Calculated properties

PET-MAD-S 1.6 (machine-learned potential) run on NbWMn4 (P-3m1), +3% biaxial strain in the (0001) plane finished: average volume per atom = 13 Å^3/atom
GAM run on tetragonal Mo5Ti4Nb (P4/mmm) finished: average volume per atom = 16 Å^3/atom
r2SCAN run on rhombohedral NbLu2NaO6 (R3), R3 ordering, 75% unlike pairs finished: average volume per atom = 13 Å^3/atom
PBEsol run on hexagonal VTaGe (P-62m) finished: average volume per atom = 15 Å^3/atom
HSEsol run on tetragonal Pt7LuCa2P3 (I-4m2) finished: average volume per atom = 17 Å^3/atom
r2SCAN run on orthorhombic InCsTe2 (Ama2) finished: average volume per atom = 51 Å^3/atom [observed: InCsTe2 (C2/c): volume 42.56 Å³/atom (293 K, diffraction)]
MACE-MPA-0 (machine-learned potential) run on monoclinic W2VHfO10 (Cm) finished: average volume per atom = 14 Å^3/atom
HSE06 run on tetragonal RuCo4Si5 (P4/m) finished: average volume per atom = 11 Å^3/atom
GFN1-xTB (tight binding) run on tetragonal Ge2Si (I4/mmm), initialized in the MoSi2-type phase finished: average volume per atom = 21 Å^3/atom
HSE06+D3(BJ) run on monoclinic C4H9NO4Se (Pc), P = 4.5 GPa finished: average volume per atom = 8 Å^3/atom
PET-OMat-S (machine-learned potential) run on orthorhombic Al8Cu4Rh3Co (Imm2), +0.75% (001) biaxial strain finished: average volume per atom = 13 Å^3/atom
HSE12 run on Cu4Si (I4/m), -0.5% uniaxial strain along [110] finished: average volume per atom = 12 Å^3/atom